compound & symmetry & system & method & remark & top optical phonon [cm-1] & lab value \\
\hline
Hf-Zr compound HfZr & P-6m2 & (0001)-plane biaxial strain: +3% & DFT (PBE) & without LO-TO splitting & 136 & - \\
titanium tantalum oxide (TiTaO4) & P-4m2 & - & MACE-MPA-0 (machine-learned potential) & without LO-TO splitting & 609 & - \\
ilmenite-type lithium metaniobate & R-3 & - & MACE-MPA-0 (machine-learned potential) & without LO-TO splitting & 721 & highest zone-centre phonon 738 cm⁻¹ (powder, Raman scattering) \\
Co-Ag-Cu compound Co4AgCu3 & I4/mmm & - & EAM (force field) & without LO-TO splitting & 277 & - \\
NaCl-type lutetium(III) nitride & - & - & PET-OMAD-S (machine-learned potential) & without LO-TO splitting & 335 & LuN (Fm-3m): highest zone-centre phonon 273 cm⁻¹ (film, far-infrared FTIR) \\
Ge2BiSbSe5 & Cm & - & PET-OMat-S (machine-learned potential) & without LO-TO splitting & 199 & - \\
strontium bismuth oxide (SrBi2O6) & P-31m & uniaxially strained by +3% along [0001], zero transverse strain & DFT (PBEsol) & without LO-TO splitting & 546 & - \\
hexagonal Li3P & P63/mmc & +1% biaxial strain in the (11-20) plane & DFT (r2SCAN) & without LO-TO splitting & 479 & - \\